Calculated properties

With B3LYP, we obtain for Sc₂GaAlO₆ in Cm (lattice fixed to that of In₂GaAlO₆) a calculated energy gap of 4.83 eV.
Calculations on PdZnP₄ in Pc with HSEsol yield a calculated energy gap of 1.05 eV.
Calculations on ordered In₀.₇₅Ga₀.₂₅Se in P3m1 (biaxially strained by +1% in the (0001) plane) with PBEsol+D3 (remark: doubtful: the gap is so narrow that the bands may be crossed or inverted) yield a calculated energy gap of 0.07 eV.
Experimentally, Si0.5Ge0.5 (alloy, amorphous) has an optical gap of 1.45 eV (film, hydrogenated a-Si,Ge:H, about 50 at.% Ge, glow discharge, Tauc plot). With PBE0, we obtain for wurtzite SiGe in P63mc (+4.5% biaxial strain in the (0001) plane, other dimensions held) a calculated energy gap of 1.05 eV.
With HSE06, we obtain for In₅GaAs₆ in Cm a calculated energy gap of 0.25 eV.
In the lab, HInO2 (Pmn21) shows an optical gap of 3.7 eV (at an unstated temperature, by diffuse reflectance, on a powder). With PBEsol, we obtain for HInO2 in Pmn21 (+1.5% uniaxial strain along [001]) a calculated energy gap of 1.90 eV.
With LAK, we obtain for Mo₃Nb₃Al₂C₄ in P3̄m1 (uniaxial [112̄0] strain of -1%) a calculated energy gap of 0.00 eV.
With PBEsol, we obtain for ordered Sc₀.₅In₀.₅N in P4/mmm a calculated energy gap of 0.58 eV.
With SCAN, we obtain for LiAuSb in P4/nmm (-3% biaxial strain in the (100) plane) a calculated energy gap of 0.00 eV.
With PBE, we obtain for SiHfCN in Cm a calculated energy gap of 0.00 eV.
With GW (G0W0@PBE), we obtain for CaHfO₃ in Pm3̄m (lattice fixed to that of SrHfO₃) a calculated energy gap of 4.87 eV.
Calculations on TiGeSi₂O₈ in P3m1 (at p = 20 GPa) with PBEsol yield a calculated energy gap of 4.71 eV.
Calculations on LiMgAlF₆ in P3̄1c with LDA yield a calculated energy gap of 7.26 eV.
Calculations on Ba₂LaTaO₆ in R3̄ (biaxially strained by +3% in the (0001) plane) with HSE06@PBE yield a calculated energy gap of 4.98 eV.
Measurements on SnSe2 (P-3m1) find a band gap of 1.0 eV (n-type). Calculations on SnSe₂ in P3̄m1 (lattice fixed to that of SnS₂) with HSE06 yield a calculated energy gap of 0.63 eV.
With HSE06@PBE, we obtain for InGa2BN4 in Pm a calculated energy gap of 2.32 eV.
Calculations on NbMo₂ in P3̄m1 (biaxially strained by +3.6% in the (0001) plane) with r2SCAN yield a calculated energy gap of 0.00 eV.
Calculations on SrAl₂HfO₆ in R32 (at p = 16 GPa) with PBEsol yield a calculated energy gap of 4.06 eV.
With GW (G0W0@PBE), we obtain for LuInN₂ in P3m1 (lattice fixed to that of ScInN₂) (remark: doubtful) a calculated energy gap of 0.50 eV.
Calculations on ordered GeTe₀.₂₅Se₀.₇₅ in R3m with LDA (VWN) (remark: doubtful: the k-points may have missed a band edge, or a crossing of bands) yield a calculated energy gap of 0.16 eV.
Calculations on a two-dimensional (2D) nanosheet of MoSSe with GFN1-xTB (tight binding) yield a calculated energy gap of 1.23 eV.
With RPBE, we obtain for RuAgCu in P3m1 a calculated energy gap of 0.00 eV.
With LDA, we obtain for BaSnHf₂O₆ in P4/mmm (at p = 2 GPa) a calculated energy gap of 3.17 eV.
With r²SCAN+rVV10, we obtain for Zr₂CN in R3̄m a calculated energy gap of 0.00 eV.